DFT results

Sr₃V₂H₂O₅ (I4/mmm) by DFT-r2SCAN -> mean atomic volume 13.3 A^3/atom
NaV₂O₄ (I4₁/amd) by DFT-r2SCAN -> mean atomic volume 11.1 A^3/atom [experimental value: NaV2O4 (C2/c): volume 11.58 Å³/atom (293 K, diffraction)]
Ba2AsCl (R-3m) by HSEsol -> mean atomic volume 35.5 A^3/atom
Cs₂BaEuCl₆ (Fm3̄m) by DFT-HSE06 -> calculated band gap Eg 2.73 eV
CsFe₂F₅ (I4/mmm) by r2SCAN+U -> density ρ 3.64 g/cm^3, formation energy ΔEcp relative to the most competing phases 211 meV per atom
Sc₂P₃ (I4̄3d) by a learned potential, on a structure that the potential relaxed and DFT didn't -> volume after relaxation with a machine-learning interatomic potential instead of DFT 18.25 A^3/atom, formation energy from a machine-learning potential on its own relaxed structure without DFT relaxation -0.899 eV/atom, machine-learned force field energy above the hull of competing phases (MLFF-optimised geometry, not optimised by DFT) 409 meV per atom
U₄Re₇Si₆ (Im3̄m) by DFT-r2SCAN -> total magnetic moment per atom 0.14 μB/atom
zinc carbodiimide (ZnCN₂) (I4̄2d) by DFT-PBE -> density ρ 3.20 g/cm^3, formation energy ΔEcp relative to the most competing phases -52 meV per atom, E_coh per atom 4.94 eV/atom
LiNi₃B₂ (P6₂22) by DFT-PBE -> total magnetic moment per atom 0.00 μB/atom
cochromite (cobalt(II) chromite), u: 7.8, double counting: following, kelvin: 600 by PBEsol+DMFT at 600 K with U = 7.8 eV, paramagnetic -> Eg (DMFT, paramagnetic) 3.1 eV, max. long-lived local moment mz (DMFT, PM phase) 2.9 Bohr magnetons, largest single-axis instantaneous local moment from dynamical mean-field theory 3.07 Bohr magnetons [experimental value: CoCr2O4 (Fd-3m): band gap 2.5 eV (single crystal, 10 K, optical conductivity onset from reflectivity)]
AlSi₄C₄N (P3m1) by HSEsol -> mean atomic volume 10.2 A^3/atom
bismuth sesquioxide (Bi₂O₃) (P6₃mc) by r2SCAN+rVV10 -> heat of formation -1.31 eV/atom [experimental value: Bi2O3 (P21/c): formation enthalpy -577 kJ/mol (298 K)]